GFN1-xTB (tight binding) predicts that SnGeSi14 (P-42m) (remark: without LO-TO splitting) has a highest optical phonon frequency at Γ of 461 cm-1.
PET-OMat-S+D3(BJ) (machine-learned potential) gives Hg5S2Se2Te (R3m) (remark: without LO-TO splitting) a highest optical phonon frequency at Γ of 259 cm-1.
PBEsol predicts that YAlO3 (R32) (-3% uniaxial strain along [0001]) (remark: without LO-TO splitting) has a highest optical phonon frequency at Γ of 707 cm-1.
PBEsol predicts that the Ti-Ru-Ir-Al compound TiRuIrAl (P4mm) ([001] axis strained uniaxially by +1.5%) (remark: without LO-TO splitting) has a highest optical phonon frequency at Γ of 405 cm-1.
PET-OMat-S (machine-learned potential) gives HfZrCN (P4/mmm) (remark: without LO-TO splitting) a highest optical phonon frequency at Γ of 540 cm-1.
PBEsol predicts that rock-salt TiN (Fm-3m) (remark: without LO-TO splitting) has a highest optical phonon frequency at Γ of 536 cm-1.
RPBE+D3 predicts that wurtzite AlSb (P63mc) (remark: without LO-TO splitting) has a highest optical phonon frequency at Γ of 320 cm-1. In experiments on AlSb (F-43m), the highest zone-centre phonon is 319 cm⁻¹ (infrared reststrahlen reflectivity).
PET-OMat-S (machine-learned potential) gives FeRu (Pm-3m) (remark: not the ground state; without LO-TO splitting) a highest optical phonon frequency at Γ of 201 cm-1.
r²SCAN predicts that a sheet of Ca2CuO2Br2 (biaxially strained in plane by +2.4%) (remark: without LO-TO splitting) has a highest optical phonon frequency at Γ of 543 cm-1.
PET-OMAD-S (machine-learned potential) gives Hf2TiWSi8 (C222) (remark: without LO-TO splitting) a highest optical phonon frequency at Γ of 409 cm-1.
MACE-MPA-0 (machine-learned potential) gives zinc tin oxide (ZnSnO3) (C2/m) (remark: without LO-TO splitting) a highest optical phonon frequency at Γ of 668 cm-1.
PET-OMat-S (machine-learned potential) predicts that La2Ru3Pt3B4 (P6/mmm) (remark: without LO-TO splitting) has a highest optical phonon frequency at Γ of 618 cm-1.